First-principles data

formula  space group  measured  theory  remark  result
Be4TeS3  Pm  -  HSE06+D3  -  average distance from Te to its 4 nearest neighbors 2.416 angstrom; average distance from S to its 4 nearest neighbors 2.121 angstrom
Ta5 Zr1  Cmmm, orthorhombic  -  SevenNet-0 (machine-learned potential)  -  cell volume per atom 19.0 Å3/atom
delafossite CuGaO2  R-3m  volume = 11.32 Å³/atom (diffraction)  DFT (r2SCAN)  -  cell volume per atom 10.9 Å3/atom
Ir3 Si1  I4/mcm, tetragonal  -  PET-OMAD-S (machine-learned potential)  -  cell volume per atom 13.6 Å3/atom
ordered In2.5Al0.5P2Bi  P3m1, trigonal  -  DFT (PBEsol)  -  N(E) within ~0.4 eV of E_F 0.202 states/eV per atom; shear modulus (VRH average) 17.07 GPa; E_VRH 46.26 GPa; elastic constant C11 79.71 GPa; elastic constant C12 39.21 GPa; elastic constant C13 37.97 GPa
BiFeB2O6  R-3  -  hybrid DFT (HSE06)  not the ground state; without LO-TO splitting  highest optical phonon frequency at Γ 1256 cm-1
Cd2 Mg1 S3  P3m1, trigonal  -  DFT (r2SCAN)  -  lowest optical phonon frequency at Γ (imaginary shown as negative) 28.30 cm-1; ⟨ε_∞⟩ 4.799; long-wavelength refractive index n_∞ averaged over polarisation directions 2.191
Heusler TiPd2In  -  -  DFT (PBEsol)  -  K_0 163 GPa